First-principles data

r²SCAN+rVV10 predicts that WAs$_2$Te$_2$ (No. 156) has a calculated bandgap energy of 0.8 eV. HSE06 predicts that Bi$_4$(O$_2$)F$_{10}$ (No. 2) has a calculated bandgap energy of 4.5 eV. HSE06 predicts that CdZnAs$_4$ (No. 7) has a calculated bandgap energy of 1.6 eV. HSE06 predicts that orthorhombic inverse perovskite Ca$_3$GeO (No. 62) has a calculated bandgap energy of 0.7 eV. In experiments on Ca3GeO (Imma), the band gap is 0.8 eV (powder, diffuse reflectance). HSE06 predicts that Mg$_6$NbO$_8$ (No. 67) has a calculated bandgap energy of 1.5 eV. r²SCAN gives Cs2TlCuVTe4 (C2) a calculated bandgap energy of 0.0 eV. HSE06 gives CaTa2O6 (Pbcn) a calculated bandgap energy of 6.0 eV. When CaTa2O6 (phase not stated) is measured, the band gap is 4.0 eV. r²SCAN+rVV10 gives Y$_5$GaSe$_4$ (No. 87) a calculated bandgap energy of 0.0 eV. HSE06 predicts that Zn$_2$CoS$_3$ (No. 119) has a calculated bandgap energy of 3.3 eV. r²SCAN gives Mg$_2$CdIn$_6$Ge$_3$P$_{12}$ (No. 121) a calculated bandgap energy of 1.5 eV. HSE06 gives Sr3Pb2Ti6SnO18 (P3m1) a calculated bandgap energy of 2.7 eV. r²SCAN predicts that Sc$_4$HfN$_5$ (No. 71) has a calculated bandgap energy of 0.0 eV.